PbPu₂O₆ (space group C2/m) / r²SCAN shifted to the HSE06 gap / onset of direct absorption at 1 per μm 3.14 eV / calculated onset above band gap 0.10 eV / onset of direct absorption at 10 per μm 3.32 eV / direct absorption at 589 nm 0.00 per μm / efficiency of an ideal solar cell 0.5 μm thick by direct absorption 3.2 %
ordered BeGeAs₀.₅P₁.₅ (space group C2) / r²SCAN + SOC / valence split off energy 0.14 eV / valence spin splitting 3 meV / valence spin splitting coefficient α 0.26 eV Å / conduction spin splitting 5 meV
Cu₂CoSnS₄ (copper cobalt tin sulphide) (space group I-42m) / r2SCAN meta-GGA / volume 19.4 Å³/atom; vs measured: volume = 19.63 Å³/atom (diffraction)
HoNiIn (space group P-62m) / r2SCAN meta-GGA / mean Bader basin volume (Ho) 16.7 Å³ / mean Bader basin volume (Ni) 19.3 Å³ / mean Bader basin volume (In) 22.8 Å³
K3ScSb2O6 (space group P-3m1) / r2SCAN meta-GGA / mean electron mass 0.81 m_e
Ca₂PbI₆ (space group R-3m) / r²SCAN shifted to the HSE06 gap + SOC / calculated onset above band gap 0.04 eV / onset of direct absorption at 10 per μm 3.28 eV / direct absorption at 589 nm 0.00 per μm / efficiency of an ideal solar cell 0.5 μm thick by direct absorption 13.9 %
Ca₂MgIr₃Si₄ (space group P-4m2) / r2SCAN meta-GGA / states at Fermi level with spin-orbit coupling 0.49 per eV per atom / cohesive energy with spin-orbit coupling 5.11 eV/atom
LuRh3B (space group Pm-3m) / r2SCAN meta-GGA / bulk modulus 204 GPa
sodalite-type Sr₄Al₆O₁₂Se / r²SCAN shifted to the HSE06 gap / onset of direct absorption at 10 per μm 5.31 eV / direct absorption at 589 nm 0.00 per μm / efficiency of an ideal solar cell 0.5 μm thick by direct absorption 0.0 %
Rb4GeSiS6 (space group Cm) / r²SCAN+rVV10 shifted to the HSE06 gap / refractive index at 589 nm (along b) 1.90 / refractive index at 589 nm (along a) 2.01 / refractive index at 589 nm (perpendicular to the ab plane) 2.01
KBOF₂ (space group P2₁/c) / r2SCAN meta-GGA / calculated band gap 6.92 eV
PdSiP (space group C2/m) / r2SCAN meta-GGA / mean Bader basin volume (Pd) 20.8 Å³ / mean Bader basin volume (Si) 10.3 Å³ / mean Bader basin volume (P) 21.6 Å³